At the PBE+D3 level, AgGaTe2 (silver gallium ditelluride) in I-42d shows a m_e* of 0.04 mₑ.
At the DFT-LDA level, NaNCO in R3m (at 2.5 GPa) shows a hole effective mass m_h* harmonically averaged over directions of 1.971 mₑ.
At the GLLB-SC level, Li2O (dilithium oxide) in Fm-3m (at 6 GPa) shows a computed lowest direct band-gap energy E_dir of 9.708 eV.
At the HSE06@PBE level, zinc-blende ZnSe in F-43m (-1.5% biaxial strain in the (001) plane) shows a computed lowest direct band-gap energy E_dir of 2.382 eV. In experiments on unstrained ZnSe (F-43m), the band gap is 2.82 eV.
According to DFT (PBEsol), ScGaN2 in P3m1 (biaxial ε_∥ = +1.5%, (0001) plane) has a Hill shear modulus of 56.35 GPa, a Young's modulus (Voigt–Reuss–Hill average) of 149.6 GPa, an elastic stiffness coefficient c11 of 247.2 GPa, an elastic stiffness coefficient c12 of 115.6 GPa and an elastic stiffness coefficient c13 of 115.6 GPa.
According to DFT (r2SCAN), SnSiO4 in I-4 (lattice fixed to that of GeSiO4) has an average nearest-neighbor distance of 1.675 Å and a mean distance between the tin site and the 4 closest atoms of 1.936 Å.
At the DFT (PBEsol) level, fluorite-type LuH2 in Fm-3m (+0.75% biaxial strain in the (001) plane) shows a volume of 10.2 Å³ per atom. Experiment gives unstrained LuH2 (Fm-3m) a volume of 10.62 Å³/atom (diffraction).
At the DFT (PBE) level, zinc-blende ZnS in F-43m shows a volume of 20.1 Å³ per atom. As measured, ZnS (F-43m) has a volume of 19.84 Å³/atom (diffraction).
According to MS2, CaNi2Ge2 in I4/mmm (remark: doubtful: it includes the strain energy of another functional's geometry) has a ΔE_f of -0.53 eV per atom.
At the DFT (PBEsol) level, PtCu2 in Immm (remark: without LO-TO splitting) shows a highest phonon wavenumber at q = 0 (without LO–TO splitting) of 220 1/cm.
At the DFT (PBEsol) level, RhCu in Pmmn shows a volume of 12.6 Å³ per atom.
According to r2SCAN+rVV10, CdInGaTe4 in I-4 (remark: doubtful: it includes the strain energy of another functional's geometry) has a mixing energy relative to CdIn2Te4 and CdGa2Te4 in the I-4 structure of -2.570 meV atom⁻¹.